DFT results

According to DFT (PBEsol), Au1 K1 S1 (Pnma) has a volume of 30.6 Å³/atom. When Au1 K1 S1 (Cmcm) is measured, the volume is 26.89 Å³/atom (diffraction). At the PBE0 level, Al3 Ga1 N5 Y1 (Imm2) ((100) in-plane biaxial strain of +1%) shows a computed smallest direct gap of 3.946 eV. At the HSE06 hybrid DFT level, Ag1 Au2 La1 (I4/mmm) shows a volume of 22.8 Å³/atom. At the DFT (PBEsol) level, B1 K1 O2 (C2/m) shows a static permittivity of 8.1. According to DFT (PBEsol), Ag1 Ba2 Pd2 (C2/m) has a volume of 25.6 Å³/atom. According to HSE06 hybrid DFT, zinc-blende BeTe (-0.5% uniaxial strain parallel to [001]) has a computed band gap of 2.65 eV. As measured, unstrained BeTe (zinc blende, F-43m) has a band gap of 2.8 eV (300 K, indirect, optical reflection). According to WC, Ag1 Au1 O2 (Pmmm) has an energy of formation of -0.08 eV/atom. According to PET-MAD-S 1.6 (machine-learned potential), Mg1 Te1 (P4₂/mnm) has a volume of 35.3 Å³/atom. Experiment gives Mg1 Te1 (P63mc) a volume of 32.42 Å³/atom (diffraction). At the mBEEF level, ordered MgS₀.₅Se₀.₅ (R3̄m) shows a computed smallest direct gap of 3.550 eV. According to SCAN+rVV10, Pd2 Sc1 Zn2 (P3̄m1) (remark: doubtful: the cell isn't fully relaxed) has a volume of 17.1 Å³/atom. At the TM level, ordered Hf₀.₅Ti₀.₅Se₂ (P2/m) shows a density of states within about 0.2 eV of the Fermi level of 0.136 states/eV per atom. At the PET-OMat-S (machine-learned potential) level, NiAlSb (F-43m) shows a longitudinal speed of sound in a polycrystal of 4.729 km/s, a transverse speed of sound in a polycrystal of 2.336 km/s and an elastic Debye temperature of 299.8 K. According to r2SCAN meta-GGA, Lu1 Na1 Te2 (R3̄m) has a static permittivity of 13.7. At the DFT (PBEsol) level, Mo1 Nb2 Ta3 (Cmmm) shows a longitudinal speed of sound in a polycrystal of 4.609 km/s, a transverse speed of sound in a polycrystal of 2.040 km/s and an elastic Debye temperature of 265.8 K. At the DFT-LDA level, Ge1 Pb1 Si4 (P3m1) shows a density of states within about 0.4 eV of the Fermi level of 0.158 states/eV per atom. At the HSE06 hybrid DFT level, Ba2Li3Ge (R-3m) (remark: doubtful: it relaxed to a cell whose proportions differ from the given one's by over 8%) shows a computed band gap of 0.00 eV. According to r2SCAN meta-GGA, BaPb2F6 (Immm) (at 2.5 GPa) (remark: without LO-TO splitting) has a top optical phonon of 328 cm-1. According to PET-OMAD-S (machine-learned potential), ordered Sn₀.₂₅Ge₀.₇₅Se₀.₂₅Te₀.₇₅ (R3m) has a bulk modulus of 38 GPa. According to HSE06+D3(BJ), Al2 N1 P1 (R3m) has a volume of 14.5 Å³/atom. At the r2SCAN meta-GGA level, AuInTe2 (P1) (+0.8% biaxial strain in the (001) plane) shows a volume of 32.9 Å³/atom. According to r2SCAN meta-GGA, Cs1 Li1 S2 Zn1 (C2/c) has a mean electron mass of 0.31 m_e. According to PBEsol+D3(BJ), Ag1 H1 S1 (Aem2) (remark: doubtful: it relaxed to a cell whose proportions differ from the given one's by over 8%) has a volume of 16.4 Å³/atom. At the DFT (PBEsol) level, Ta2RuAl3 (R-3m) shows a phonon-limited resistivity at 300 K of 50.0 μΩ cm. At the LAK level, Ca1 Ru1 Sn1 (P4/nmm) shows a computed band gap of 0.00 eV.